crystal & space group & case & measured & method & remark & calculated energy band gap [eV] \\
\hline
Sb$_{2}$S$_{2}$Se & #166 & - & Sb2S2Se (alloy, Pnma): band gap 1.42 eV (film, optical transmission) & r²SCAN+D3(BJ) & - & 0.66 \\
CrPdFe2Ni2 & Imm2 & - & - & DFT (PBEsol) & not the ground state; doubtful & 0.00 \\
In2Ti2O7 & C2/m & -1% biaxial strain in the (001) plane & - & DFT (LDA) & - & 3.20 \\
Cs2La2SSe3 & P3m1 & +1.5% biaxial strain in the (0001) plane, other dimensions held & - & WC & - & 2.21 \\
Li2SrS2 & P-3m1 & - & - & GW (G0W0@r²SCAN) & - & 5.13 \\
Rb$_{2}$AgAuSe$_{2}$ & #187 & same cell size and shape as Rb$_{2}$AgAuTe$_{2}$ & - & DFT (r2SCAN) & - & 0.00 \\
magnesium selenide & #160 & - & MgSe (zinc blende, F-43m): band gap 4.05 eV (300 K) & SCAN & - & 3.35 \\
InAu$_{2}$Sb & #6 & +1.5% [010] uniaxial strain, lateral dimensions fixed & - & DFT (PBEsol) & - & 0.00 \\